revTPSS gives Mo₃TaN₄ (P2/m) (ε_[001] = +1.5%, uniaxial) a calculated band gap of 0.00 eV.
HSE06 hybrid DFT gives NbYO₄ (P2₁) a calculated band gap of 4.09 eV. In the lab, NbYO4 (C2/c) shows an optical gap of 4.3 eV (luminescence excitation spectrum).
PW91 gives GeSi₂ (C2/m) (+3% equibiaxial strain in (001), other strain components zero) a calculated band gap of 0.41 eV.
HSE06@PBE predicts that SnCdO₃ (R32) (uniaxially strained by +2.25% along [1-100], zero transverse strain) has a calculated band gap of 1.93 eV. In the lab, unstrained SnCdO3 (Pnma) shows a band gap of 3.0 eV (powder).
r2SCAN+D3(BJ) gives ordered GaTe₀.₅Se₀.₅ (R3m) (-3.6% (0001) biaxial strain) a calculated band gap of 0.96 eV. Measurements on GaTe0.5Se0.5 (alloy, monoclinic, C2/m) find a band gap of 1.8 eV (nanostructure, photoluminescence).
DFT (PBE) gives Pd₄MnMgLi₂ (R-3m) (-1.2% (0001) biaxial strain) a calculated band gap of 0.00 eV.
DFT-LDA gives SnMnIn₂Te₄ (I-42m) a calculated band gap of 0.00 eV.
HSE03 predicts that SnTiSr₂O₆ (I4/m) (ε_[110] = +3%, uniaxial) has a calculated band gap of 4.02 eV.
DFT-LDA predicts that PbYPI₂ (P-6m2) has a calculated band gap of 0.75 eV.
DFT-LDA predicts that SrO₂ (Cmmm) (at 4 GPa) has a calculated band gap of 2.33 eV.
PBE0 gives GeSi₅ (I-4m2) a calculated band gap of 1.77 eV.
PBEsol0 gives AlNbO4 (P-4m2) a calculated band gap of 4.34 eV.
DFT (PBEsol) predicts that VTaCSi (R3m) has a calculated band gap of 0.00 eV.
PBEsol0 predicts that ScBaBO₃F₂ (P-62c) has a calculated band gap of 7.85 eV.
optB88-vdW gives ordered Ta₀.₇₅Nb₀.₂₅S₂ (Pmm2) a calculated band gap of 0.00 eV.
HSE06 hybrid DFT gives a sheet of VSe₂ (under an in-plane biaxial strain of +1.6%) (remark: not the ground state) a calculated band gap of 0.00 eV.
DFT-LDA gives Zr₅HfN₆ (C2/m) a calculated band gap of 0.00 eV.
DFT (PBE) predicts that ordered In₀.₅Ga₀.₅Bi (R3m) has a calculated band gap of 0.00 eV.
DFT (PBE) gives ordered In₀.₅Ga₀.₅Te (I222) (remark: doubtful: the gap is so narrow that the bands may be crossed or inverted) a calculated band gap of 0.09 eV.
DFT (PBEsol) gives Hg₂SnCdS₄ (Pmmm) a calculated band gap of 0.00 eV.
GW (G0W0@PBE) gives ordered Cd₀.₅Zn₀.₅F₂ (Cmmm) a calculated band gap of 6.06 eV.
HSE06@PBE predicts that PbF₂ (P4₂/mnm) has a calculated band gap of 4.79 eV. Measurements on PbF2 (CaF2 type, Fm-3m) find a band gap of 5.0 eV (approximate).
DFT (PBEsol) gives Sr₂H₂ClBr (P4mm) (at 12 GPa) a calculated band gap of 2.82 eV.
DFT (PBE) predicts that WS₂ (P6₃/mmc) (-3% (0001) biaxial strain) has a calculated band gap of 0.94 eV. In the lab, unstrained WS2 (P63/mmc) shows a band gap of 1.35 eV (indirect).
PBEsol0 gives ordered Hf₀.₇₅Zr₀.₂₅O₂ (I-42m) a calculated band gap of 6.84 eV.
HSE06 hybrid DFT predicts that MoZrS₄ (P2/m) has a calculated band gap of 0.00 eV.
r2SCAN meta-GGA predicts that TaYBr₇Cl (P1) (-2.4% (100) biaxial strain) has a calculated band gap of 1.75 eV.
rev-vdW-DF2 predicts that Cd₂AsPTe₆ (Cm) (ε_[010] = -1.5%, uniaxial) (remark: doubtful: so small a gap may close between the k-points) has a calculated band gap of 0.07 eV.
PBE0@PBE predicts that AuNaF₄ (I4/mcm) has a calculated band gap of 4.89 eV.
rVV10 gives bulk Janus 3R-MoSSe (-3% equibiaxial strain in (0001), other strain components zero) a calculated band gap of 0.65 eV. As measured, MoSSe (P3m1) has an optical gap of 1.68 eV (film, 1 layer, photoluminescence).
DFT (PBE) gives ilmenite-type SnZnO₃ (R-3) (+2% (0001) biaxial strain) a calculated band gap of 1.29 eV. Experiment gives unstrained SnZnO3 (R-3) a band gap of 3.7 eV (powder, optical absorption).
DFT (PBEsol) gives PbMg₂SiP₄ (I-4) (at 10 GPa) a calculated band gap of 0.92 eV.